Simulation summary

rhombohedral Al2PSb (space group R3m, #160) / PBE / calculated Eg^dir: 0.326 eV
K2FeV2O7 (space group P-421m) / PBE+U / maximum local spin moment: 3.710 μ_B
monoclinic HfN3Ti2 (space group C2/c, #15) / PBE / cell volume per atom: 10 Å^3/atom
orthorhombic Ge2O8SiSn (space group Cmmm, #65), -1% uniaxial strain parallel to [100] / MACE-MPA-0 (machine-learned potential) / E_strain: 1.230 meV atom⁻¹ / applied uniaxial stress (σ > 0 for tension): -4.005 GPa
triclinic Mg2N5P3Si4Zn2 (space group P1, #1), uniaxial ε_[100] = +2%, ε⊥ = 0 / HSE06 / calculated E_gap: 2.8 eV
orthorhombic HgPbSSe (space group Pmm2, #25) / PBEsol / ρ: 8.524 g/cc / mean nearest-neighbour (NN) spacing: 2.737 Å / a-axis length: 4.246 Å / lattice parameter b: 5.654 Å / lattice parameter c: 4.210 Å / Hg-site bond length averaged over the 4 nearest neighbours: 2.755 Å
trigonal MgS2SeZn2 (space group P3m1, #156) / WC / hole eff. mass (directional harmonic avg.): 0.337 m₀
monoclinic O4TiZr (space group Pc, #7) / HSE06 / calculated E_gap: 4.6 eV [experiment: O4TiZr (alloy, Pbcn): band gap 3.65 eV (diffuse reflectance at room temperature)]
orthorhombic GeO5W (space group Amm2, #38) / PBEsol / ρ: 6.436 g/cc / mean nearest-neighbour (NN) spacing: 1.857 Å / a-axis length: 3.701 Å / lattice parameter b: 3.733 Å / lattice parameter c: 12.57 Å / Ge-site bond length averaged over the 5 nearest neighbours: 1.893 Å
tetragonal Al2GaInN4 (space group P-42m, #111), +0.8% uniaxial strain parallel to [001] / PBEsol / avg. transverse strain εT: -0.287 %
Na2SrGeS4 (space group I-42m), +1.5% uniaxial strain along [001] / HSE06@PBE / calculated Eg^dir: 3.611 eV [experiment: unstrained Na2SrGeS4 (R3c): band gap 3.8 eV (powder, optical absorption edge)]
monoclinic CGe4Si4Zr (space group Cm, #8) / PET-MAD-S 1.6 (machine-learned potential) (remark: without LO-TO splitting) / highest-frequency Γ mode without LO–TO splitting: 742 cm⁻¹
BaMg2P2 (space group P-3m1), +2.4% biaxial strain in the (10-10) plane, other dimensions held / PBE (remark: without LO-TO splitting) / highest-frequency Γ mode without LO–TO splitting: 284 cm⁻¹
rosiaite-type O6PbSb2 / r2SCAN (remark: doubtful: two programs disagree under PBEsol) / linear birefringence (e-ray index minus o-ray index): -0.046
γ′-Co3Nb, pressure: 7.5 GPa / LDA / calculated E_gap: 0.0 eV
rhombohedral C5Ti4W (space group R-3m, #166), -1% uniaxial strain parallel to [0001] / PBEsol / avg. transverse strain εT: 0.235 %
Fe2CoNi (space group P4/mmm), at 5 GPa / PBEsol / a-axis length: 2.864 Å / lattice parameter c: 15.70 Å / ρ: 8.868 g/cc / mean nearest-neighbour (NN) spacing: 2.408 Å / shortest bond length from Fe to its first coordination sphere: 2.396 Å / longest Fe–X distance (X = first-shell neighbor): 2.864 Å
tetragonal Ba2O6SnTi (space group P4/mmm, #123), biaxial ε∥ = -1%, (001) plane / PET-OMat-S (machine-learned potential) / cell volume per atom: 14 Å^3/atom
tetragonal AgH8Li3N4 (space group I-4, #82) / HSE06@PBE / calculated E_gap: 3.2 eV
rhombohedral FeNi (space group R-3m, #166), +2% uniaxial strain parallel to [11-20] / r2SCAN / net magnetic moment μ: 1.7 Bohr magnetons per atom [experiment: unstrained FeNi (alloy, Fm-3m): saturation moment per atom 1.64 μB (magnetic induction)]
rhombohedral BiGe2SbSe5 (space group R3m, #160), biaxial ε∥ = -0.5%, (0001) plane / rev-vdW-DF2 / cell volume per atom: 26 Å^3/atom
rhombohedral Ag2NbO6V (space group R3, #146) / PET-OMat-S (machine-learned potential) / elastic stiffness c44: 13.39 GPa / Poisson's ratio (Voigt–Reuss–Hill average): 0.426 / aggregate compressional wave velocity VP: 4.436 km s⁻¹ / aggregate shear-wave velocity VS: 1.593 km s⁻¹ / Debye characteristic temperature from elastic data: 234.4 K
diamond cubic Si / PBEsol / cell volume per atom: 20 Å^3/atom [experiment: volume 20.02 Å³/atom (298 K, diffraction)]
Ni2AlAs (space group Pmn21) / PBE / longest Al–X distance (X = first-shell neighbor): 2.818 Å
orthorhombic BiCa2NbO6 (space group Amm2, #38), lattice parameters set to Sr2BiNbO6 values / PBEsol (remark: doubtful) / hole eff. mass (directional harmonic avg.): 2.541 m₀
Zr2N2ClBr (space group Pmm2), +1.6% biaxial strain in the (001) plane / r2SCAN / calculated Eg^dir: 2.105 eV
orthorhombic Cd2Sn2Ti2Zr (space group Fmmm, #69) / PET-MAD-S 1.6 (machine-learned potential) / E_form: -0.2 eV atom⁻¹
tetragonal MnPt3 (space group P4/mmm, #123), lattice parameters set to MnZn3 values / vdW-DF2 / net magnetic moment μ: 0.0 Bohr magnetons per atom [experiment: MnPt3 (Pm-3m): net moment 1.01 μB/atom (give or take 0.08, on a bulk sample)]
rhombohedral B2NP (space group R3m, #160) / PBE / softest optical mode frequency at q = 0 (negative if unstable): 296.9 cm⁻¹
hexagonal NNb (space group P63mc, #186) / PBE / (ρλ)_ab: 30.40 10⁻¹⁶ Ω m² / bulk resistivity × MFP, c direction: 22.40 10⁻¹⁶ Ω m² / energy relative to the P63/mmc phase: 361.0 meV atom⁻¹
trigonal Mo3N4Ti (space group P-3m1, #164) / LDA / D(E) averaged from about 0.2 eV below to about 0.2 eV above EF: 0.411 states/eV per atom
trigonal Al3AsP2 (space group P3m1, #156) / PBEsol / effective mass of electrons: 0.32 m₀